{"compound": "Cu2Si", "space_group": "Fm-3m", "method": "r²SCAN", "bulk modulus [GPa]": 130}
{"compound": "YF3 (yttrium trifluoride)", "space_group": "P-3c1", "method": "HSE", "calculated Eg^dir [eV]": 10.09}
{"compound": "Li2SiF6 (lithium fluorosilicate)", "space_group": "P321", "system": "(11-20)-oriented surface", "method": "r²SCAN+rVV10", "electron affinity χ from a semilocal functional [eV]": -0.39, "semi-local DFT ionization potential (IP) [eV]": 9.23}
{"compound": "Fe2CoAl4", "space_group": "I4/mmm", "system": "(110)-oriented surface", "method": "r²SCAN", "remark": "on the CoAl2 side of (110), nearest to Al and Co", "DFT-r2SCAN reaction barrier for NH3 dissociation from the adsorbed molecular precursor [eV]": 0.52, "r2SCAN energy of NH3 fragments coadsorbed on neighboring sites [eV]": -1.17, "ETS(NH3 dissociation, r²SCAN) [eV]": -0.115}
{"compound": "BaBiO3", "space_group": "Pm-3m", "system": "(310) surface", "method": "r²SCAN", "remark": "perhaps lowered by a distortion", "E_surf [J/m2]": 0.6}
{"compound": "Ca2GeO4 (dicalcium germanate)", "space_group": "Fd-3m", "method": "r²SCAN+rVV10", "volume [Å3/atom]": 13, "experiment": "Ca2GeO4 (Pnma): volume 14.46 Å³/atom (295 K, diffraction)"}
{"compound": "Sr5Mo2N7", "space_group": "P-1", "method": "r²SCAN+rVV10", "energy gain on self-trapping of an excess electron [eV]": 0.10, "electron polaron level below the CBM [eV]": 0.51}
{"compound": "CoIn11W12O48", "space_group": "Cmmm", "method": "r²SCAN+U", "remark": "the magnetic order is undecided", "net spin moment [μ_B/atom]": 0.2}
{"compound": "Fe2CoAl", "space_group": "P4/nmm", "system": "(100)-oriented surface", "method": "r²SCAN", "remark": "on (100), O next to Al and Co, H to Co and Fe", "r2SCAN energy of H2O fragments coadsorbed on neighboring sites [eV]": -1.50}
{"compound": "InAl8", "space_group": "I4/mmm", "method": "r²SCAN", "calculated density [g/cm³]": 3.59, "energy above the lowest-energy combination of other phases [meV atom⁻¹]": 87, "atomization energy per atom [eV/atom]": 3.37, "density of states at the Fermi level [per eV per atom]": 0.41}
{"compound": "Tb2HfAl9", "space_group": "P4/mmm", "system": "(110)-oriented surface", "method": "r²SCAN", "work function Φ [eV]": 3.8}
{"compound": "La3Ga4", "space_group": "R-3", "system": "(11-20)-oriented surface", "method": "r²SCAN", "work function Φ [eV]": 3.1}